First-principles data

According to DFT (PBEsol), a (11$\bar{2}$0)-oriented CsNaPH surface (space group #156) (t$_{film}$ = 10.2 Å) has an electron affinity χ of 1.99 eV.

At the r2SCAN meta-GGA level, Ir substituting for Co (site 2 of 2) in Co3Pd5 (space group P4/mmm) (8.33% Ir) shows a D(E) averaged from about 0.4 eV below to about 0.4 eV above E$_{F}$ of 0.805 states/eV per atom, a spin polarization near E$_{F}$ of -53.66 %, a total magnetic moment per cell of 29.8 μB and a maximum local spin moment of 2.233 μB.

According to r2SCAN meta-GGA, Sb substituting for Sn (site 2 of 3) in Ir5Sn7 (space group I4mm) (1 in 21) has an energy of substitution of 0.07 eV.

At the HSE06 hybrid DFT level, Zr substituting for Ti in Ti2O3 (space group Immm) (12.5% Zr) (remark: doubtful: the run may have ended in a false, metastable or unconverged electronic or spin state) shows a D(E) averaged from about 0.4 eV below to about 0.4 eV above E$_{F}$ of 0.206 states/eV per atom.

According to AM05, sulvanite Cu$_{3}$VS$_{4}$ has an enthalpy of formation of -0.58 eV/atom.

At the PET-OMat-S (machine-learned potential) level, neutral antisite scandium on the zinc sublattice in Sc$_{2}$NiZn$_{3}$ (space group #166) (pure-element reservoirs, 24-atom supercell) shows an E$_{f}$ of 0.70 eV.

According to r2SCAN meta-GGA, gadolinium pyrosilicate (space group #14) has a volume per atom of 13.3 Å^3/atom. As measured, Gd2Si2O7 (P-1) has a volume of 12.29 Å³/atom (diffraction).

At the DD-PBE0 level, a neutral H interstitial in Li2MnTeO6 (space group C2) (30-atom cell) shows a theoretical largest E$_{g}$ near the Fermi energy of 3.278 eV, a theoretical E$_{LUMO}$ − E$_{HOMO}$ of 3.278 eV, a total magnetic moment per cell of 10 μB and a maximum local spin moment of 3.426 μB.